Computed values

HSE gives zinc blende CdSe a calculated energy gap of 1.4 eV. As measured, it has a band gap of 1.7 eV (sphalerite, 300 K, direct).
PBE0@PBE gives the (100) TeSe5 surface (space group C2, #5) (5.3 Å film) a calculated energy gap of 1.5 eV.
GGA-PBE gives Ti2GaAs3 (space group P-6m2) a calculated energy gap of 0.0 eV.
WC gives the (11-20) Ge3SSeTe surface (space group P3m1, #156) (5.9 Å film) a calculated energy gap of 0.6 eV.
HSE06@PBE predicts that the (010) Ge4SSeTe2 surface (space group Cm, #8) (4.0 Å film) has a calculated energy gap of 1.1 eV.
r²SCAN gives PtSn4 (space group Ccce) a calculated energy gap of 0.0 eV. In experiments on it, the band gap is 0 eV (orthorhombic PtSn4 type, metallic, no gap).
GGA-PBEsol predicts that a thin (001)-oriented layer of YSb (about 9 Å thick, with Lu for the outermost Y) has a calculated energy gap of 0.0 eV.
HSE06@PBE predicts that a sheet of ZrSSe (space group P3m1) (3 layers) has a calculated energy gap of 1.3 eV. As measured, ZrSSe (P-3m1) has a band gap of 1.46 eV (single crystal, n-type, approximate).
GW (G0W0@PBE) gives CuAu-ordered GaAlAs2 a calculated energy gap of 1.7 eV.
PW91 predicts that a thin (0001)-oriented layer of Ru2Ir (about 13 Å thick ({111} on the underlying cubic axes)) has a calculated energy gap of 0.0 eV.
PBEsol+D3(BJ) predicts that SrAl2Ga2 (space group I4/mmm, #139) has a calculated energy gap of 0.0 eV.
r²SCAN predicts that a (010) film of ZrTiSi2 (about 14 Å thick (on the ordered crystal's own axes)) has a calculated energy gap of 0.0 eV.
PBE+D3 predicts that corundum-type In2O3 (space group R-3c, #167) has a calculated energy gap of 0.9 eV. As measured, In2O3 (R-3c) has an optical gap of 3.7 eV (corundum (α)).
HSEsol gives the (100) HgSO4 surface (space group Pmn2_1, #31) (13.1 Å film) a calculated energy gap of 3.1 eV. Experimentally, bulk HgSO4 (Pmn21) has a band gap of 4.13 eV (298 K, UV-Vis-NIR transmittance).
PBE+U gives PbZrO3 (space group P4mm) a calculated energy gap of 2.3 eV.
HSE06+D3(BJ) gives a sheet of InSe (space group R3m) (3 layers) a calculated energy gap of 1.5 eV. Experiment gives InSe (gamma, layered, R3m) an optical gap of 1.9 eV (few layers, 2 layers, photoluminescence).